Computed values

rhombohedral Ba₂O₈SrV₂ (No. 166), Sr(Ba)⁰ center, 26-site supercell, all Δμ = 0 relative to the elemental phases; HSE06 hybrid DFT (remark: doubtful: it includes the strain energy of another functional's geometry); defect formation energy 0.21 eV
orthorhombic MoNiRh₂ (No. 38); PBEsol+DMFT; maximum dynamically screened moment of a d shell in the paramagnetic state 0.153 μB; instantaneous d-shell moment (maximum over sites) 1.800 μB; quasiparticle mass enhancement factor m*/mb 1.258
tetragonal Ag₄In (No. 87); HSE06 hybrid DFT; K0 83 GPa
trigonal HfNbS₆Zr (No. 149), ultrathin sheet, 2-layer-thick film; HSEsol; calculated band gap 0.00 eV
cubic S₂Th (No. 225), (110) surface, 11.7 Å thin film; PBEsol+SOC; surface energy σ 0.77 J/m²
Ni3CuAl6 (P3m1), Au substituting for Cu, 1 in 4; rev-vdW-DF2 (remark: doubtful: it includes the strain energy of another functional's geometry); ΔE_sub -0.18 eV
trigonal As₂GaIn₂P (No. 156), P(Ga)⁰ center (next to 3 As and 1 P), 48-site supercell, all Δμ = 0 relative to the elemental phases; DFT-LDA (remark: doubtful: it includes the strain energy of another functional's geometry); defect formation energy 1.81 eV
MgBi2O6 (P42/mnm), (001) surface, 19.6 Å film; DFT (PBEsol); work function 6.68 eV
CaIrIn4 (Pmma); DFT-LDA; volume 22.0 Å³/atom
trigonal CoIr₂Sc₃ (No. 164); HSE06 hybrid DFT (remark: doubtful: the average over energy may be far from the value at the Fermi level itself, and can even change the other way); spin polarization P close to the Fermi level 3.98 %
trigonal AgMnSe₂ (No. 164), (112̄0) surface, 3.8 Å thin film; r²SCAN+rVV10; work function 5.57 eV
SrTa2O6 (P4/mmm), neutral Sr interstitial, 36-atom cell; r2SCAN meta-GGA (remark: doubtful); net spin magnetic moment per cell 0.224 μB; largest on-site spin moment 0.014 μB
HfNi8 (I4/mmm); HISS; calculated band gap 0.00 eV
orthorhombic GaS (No. 58); r2SCAN meta-GGA; volume 22.8 Å³/atom; vs experiment: GaS (P63/mmc): volume = 21.57 Å³/atom (diffraction)
cubic BN, Pb(B) center, 1 of 27 replaced; optPBE-vdW; ΔE_sub 16.43 eV
MoCoGa (F-43m), Re substituting for Mo, 1 in 8; HSE06 hybrid DFT (remark: doubtful: it includes the strain energy of another functional's geometry); ΔE_sub 1.03 eV